HfTi3N2 [Amm2], (010) surface, 10.4 Å film; DFT-PBE; density of states N(E) averaged over approximately E<sub>F</sub> ± 0.2 eV 0.733 states/eV per atom
hexagonal AgTiGe [P-62m]; PET-OMat-S (machine-learned potential); lowest zone-center optical phonon frequency (negative if imaginary) 60.22 cm-1
cubic Cu<sub>3</sub>AgBr<sub>4</sub> [P-43m]; vdW-DF-cx; m<sub>e</sub>* 0.17 m₀
SrMnO3 [P63/mmc]; MACE-MPA-0 (machine-learned potential) (remark: not the ground state); volume 13 Å³/atom
monoclinic Ni<sub>2</sub>PAs [C2/m], neutral Ni vacancy (next to 2 As, 2 Ni and 4 P), 32-atom cell, μ<sub>i</sub> = μ<sub>i</sub>(pure element); DFT-r2SCAN (remark: doubtful: it includes the strain energy of another functional's geometry); formation enthalpy 0.9 eV
InBP2 [P3m1]; PET-OMat-S (machine-learned potential); heat of formation 0.1 eV atom⁻¹
cubic Cu<sub>4</sub>OS [P-43m]; PBE+U+D3(BJ); calculated bandgap 1.6 eV
monoclinic Ta<sub>2</sub>PdS<sub>6</sub> [C2/m], Sb on the S site (site 1 of 3), 1 of 18 replaced; PET-OMat-S (machine-learned potential) (remark: doubtful: it includes the strain energy of another functional's geometry); ΔE<sub>sub</sub> 2.1 eV
BaSi6N8 [Imm2], C substituting for N (site 1 of 3), 12.5% C; DFT-PBEsol; a-axis lattice constant 7.856 Å; lattice parameter b 9.574 Å; unit cell dimension c 4.864 Å; doped-site bond distance d<sub>avg</sub>, averaged over the 2 nearest neighbours 1.779 Å; per-atom volume change ΔV/V<sub>0</sub> 1.771 %
monoclinic SnGe<sub>2</sub>(100) slab [C2/m], H-passivated thin film, t = 12.6 Å; DFT-PBEsol; E<sub>vac</sub> − E<sub>VBM</sub> 4.3 eV
4H-stannic sulfide [P6<sub>3</sub>mc], two-dimensional structure, 5-layer stack; HSE06@PBE; calculated bandgap 2.0 eV [experiment: bulk SnS2 (4-layer polytype, P63mc): band gap = 2.22 eV (optical absorption)]
monoclinic GeSiN<sub>2</sub>O(001) slab [P2<sub>1</sub>], 9.6 Å thin film; DFT-HSE06; calculated bandgap 4.2 eV
hexagonal LiMg<sub>2</sub>(0001) slab [P6<sub>3</sub>/mmc], 7.6 Å thin film; PBE+D3(BJ); surface formation energy 0.9 J m-2
PdSi [Pmmn], (001) surface, 20.0 Å film; WC (remark: doubtful: it includes the strain energy of another functional's geometry); surface formation energy 1.2 J m-2
orthorhombic ZrVP(001) slab [Pnma], 3.9 Å thin film; DFT-PBEsol; E<sub>vac</sub> − E<sub>F</sub> 3.9 eV
fcc cobalt metal(001) slab, 8.7 Å thin film; rev-vdW-DF2 (remark: doubtful: it includes the strain energy of another functional's geometry); surface formation energy 2.9 J m-2 [experiment: Co (Fm-3m): mean surface energy = 2.282 J/m² (high temperature, near melting point)]
trigonal Cd<sub>2</sub>HgS<sub>2</sub>Se [P3m1]; Stillinger-Weber (force field); lowest zone-center optical phonon frequency (negative if imaginary) 57.68 cm-1
rhombohedral InSbTe<sub>3</sub> [R3m], two-dimensional structure, 2-layer stack; PBE+D3(BJ); cleavage energy 0.5 J m-2
monoclinic WReSe<sub>4</sub> [Cm]; optB88-vdW; volume 21 Å³/atom
cubic FeCuIr<sub>4</sub>Se<sub>8</sub> [F-43m], neutral Se vacancy (next to 1 Cu and 3 Ir), 28-atom cell, μ<sub>i</sub> = μ<sub>i</sub>(pure element); DFT (LDA) (remark: not the ground state; doubtful: it includes the strain energy of another functional's geometry); formation enthalpy 3.8 eV
ScAlN2 [R-3m], (11-20) surface, 6.1 Å film; DFT-PBEsol; E<sub>vac</sub> − E<sub>VBM</sub> 3.9 eV
monoclinic Fe<sub>2</sub>Ni<sub>2</sub>AuCu [Pm], Zn on the Au site, 25% Zn doping; DFT-PBE; density of states N(E) averaged over approximately E<sub>F</sub> ± 0.4 eV 0.862 states/eV per atom; electron spin polarization in an energy window around E<sub>F</sub> -54.72 %; total spin moment m<sub>s</sub> of the cell 25.89 μ_B; maximum local spin moment 2.656 μ_B
Sn2SeS3, neutral S-on-Se antisite in a sheet, 36-atom cell; DFT-PBEsol; EA 5.4 eV
Si (elemental silicon), (001) face, H-passivated thin film, t = 16.3 Å; HSE06@PBE; calculated minimum direct energy gap 1.516 eV [experiment: bulk Si (Fd-3m): smallest direct gap = 3.4 eV (298 K, at Γ)]
trigonal CdMgZn<sub>2</sub>S<sub>4</sub> [P3m1], neutral Zn vacancy (site 1 of 2), 32-atom cell, μ<sub>i</sub> = μ<sub>i</sub>(pure element); DFT-PBEsol; formation enthalpy 4.2 eV
trigonal SnSi<sub>5</sub>C<sub>6</sub> [P3m1]; DFT-PBE; a-axis lattice constant 3.182 Å; unit cell dimension c 15.70 Å
tetragonal HfSnSi<sub>2</sub>O<sub>8</sub> [I-4m2], neutral O vacancy (3-fold site), 36-atom cell, μ<sub>i</sub> = μ<sub>i</sub>(pure element); DFT (LDA) (remark: doubtful: it includes the strain energy of another functional's geometry); formation enthalpy 5.7 eV
orthorhombic HfSiC<sub>2</sub> [Cmc2<sub>1</sub>], biaxially strained by +1.5% in the ordered crystal's own (10-10) plane; HSE06+D3(BJ)-ATM; calculated largest gap near E<sub>F</sub> 1.633 eV; calculated highest occupied to lowest unoccupied eigenvalue gap 1.633 eV
hexagonal Ge<sub>3</sub>Si<sub>3</sub>N<sub>8</sub> [P-6], neutral Si-on-Ge antisite, 28-atom supercell; DFT-r2SCAN; mean outward relaxation of the nearest neighbours around the defect -0.082 Å; greatest distance moved by any host atom 0.089 Å
monoclinic MgZn<sub>2</sub>O<sub>3</sub> [C2/m]; DFT (LDA); heat of formation -2.1 eV atom⁻¹
tetragonal SnGeO<sub>2</sub> [P4/nmm], neutral Ge vacancy, 32-atom cell, μ<sub>i</sub> = μ<sub>i</sub>(pure element); PET-MAD-S 1.6 (machine-learned potential) (remark: doubtful: it includes the strain energy of another functional's geometry); formation enthalpy 1.0 eV
Sn3SiGe4 [P3m1], Sb substituting for Ge (site 4 of 4), 25% Sb; DFT (LDA); density of states N(E) averaged over approximately E<sub>F</sub> ± 0.4 eV 0.276 states/eV per atom